PBEsol run on Fe3NiSi2(010) slab in Amm2, film thickness 5.8 Å finished: work function Φ = 4.8 eV
PET-MAD-S 1.6 (machine-learned potential) run on NbSnS3Se in Cm, Sb substituting for S (site 5 of 6), 1 in 18 (remark: doubtful: it includes the strain energy of another functional's geometry) finished: energy of substitution = 1.6 eV
PBE run on brookite TiO2 in Pbca, (010) surface, 4.6 Å film finished: VBM depth below vacuum = 8.1 eV; vs measured: TiO2 (phase not stated): ionisation energy 7.3 eV
PBE run on AlBP2(010) slab in Cm, film thickness 5.0 Å finished: work function Φ = 4.9 eV
PBEsol run on Ga3Al4P7 in R3m, Ga_Al^{0} (site 2 of 4), 42 atoms per supercell finished: average outward displacement of the defect's nearest neighbors = -0.005 Å, largest host-atom relaxation distance = 0.005 Å
MACE-MPA-0 (machine-learned potential) run on AlTaO4(010) slab in Pbcn, film thickness 16.9 Å finished: surface energy σ = 1.1 J m-2
PBE run on tetragonal TlInSe2(101) slab in I4/mcm, film thickness 7.8 Å finished: electron affinity = 3.6 eV
PBEsol run on WMo3C4 in Imm2, Nb substituting for W, 1 in 4 finished: energy of substitution = 0.0 eV
SevenNet-0 (machine-learned potential) run on ilmenite-type MgSiO3 finished: cell volume per atom = 9 Å^3/atom; vs measured: volume 8.75 Å³/atom (diffraction)
PBE run on SnGe2Sb6Se6Te6, ultrathin sheet finished: mean NN distance = 2.884 Å, z_max − z_min of the atomic positions = 11.09 Å, lattice parameter a = 7.225 Å, mean nearest-neighbour (NN) distance of germanium for a coordination number of 3 = 2.646 Å, mean nearest-neighbour (NN) distance of tin for a coordination number of 3 = 2.856 Å
PET-OMat-S (machine-learned potential) run on ordered Ga0.75Al0.25N in P-43m, V_Al^{0}, 32-atom supercell, elemental reference states finished: formation energy = 9.2 eV
LDA run on ordered Mg0.5Zn0.5Al2O4 in F-43m finished: calculated E_gap = 4.6 eV
PBEsol run on ordered LiTa0.5Nb0.5O3 in Amm2 (remark: doubtful) finished: CBM effective mass = 2.55 m_e
PBE0@PBE run on GeSb2SeTe3, sheet (remark: doubtful) finished: VBM depth below vacuum = 6.4 eV
AM05 run on ordered Si0.5Sn0.5(010) slab in Cm, hydrogen-terminated film, 6.3 Å thick finished: electron affinity = 3.2 eV
PBEsol run on Be4NiSi in F-43m, neutral Be vacancy, 24-atom cell finished: average outward displacement of the defect's nearest neighbors = -0.058 Å, largest host-atom relaxation distance = 0.071 Å
PBE run on Hf2Au in I4/mmm, Nb_Hf, doped with 25% niobium finished: density of electronic states g(E) within roughly 0.4 eV on either side of the Fermi level = 0.822 states/eV per atom
PBE+D3(BJ) run on Bi3SbSeTe5 in Cm, ultrathin sheet, N = 2 layers finished: CBM effective mass = 0.10 m_e
PBEsol run on B20 CoSi in P213 finished: cell volume per atom = 11 Å^3/atom
PET-OMat-S (machine-learned potential) run on cassiterite (SnO2) finished: cell volume per atom = 13 Å^3/atom; vs measured: volume 11.92 Å³/atom (diffraction)
B3LYP run on ordered Mg0.5Cd0.5Cr2Se4 in F-43m finished: maximum spin magnetic moment on a single atom = 3.066 Bohr magnetons
HSE06@PBE run on Al2SiO5 in Cmcm, (001) surface, 13.6 Å film finished: calculated minimum direct band gap = 6.890 eV; vs measured: bulk Al2SiO5 (Pnma): band gap 9.1 eV (single crystal, XPS valence edge plus core-level electron energy loss onset)
LDA run on CrB-type NiB finished: density of electronic states g(E) within roughly 0.2 eV on either side of the Fermi level = 0.274 states/eV per atom, average Fermi velocity = 4.836 10⁵ m/s
rVV10 run on SiGe5C6(10-10) slab in P31m, film thickness 4.8 Å finished: VBM depth below vacuum = 4.9 eV